Benchmark for monoclinic Y2MoO6

Volume: lab: 12.70 Å³/atom (diffraction) | calculated: HSE06 hybrid DFT 12.72 Å³/atom; r²SCAN+U 12.74 Å³/atom; r2SCAN meta-GGA 12.75 Å³/atom; r²SCAN+U+rVV10 12.59 Å³/atom; r²SCAN0 12.56 Å³/atom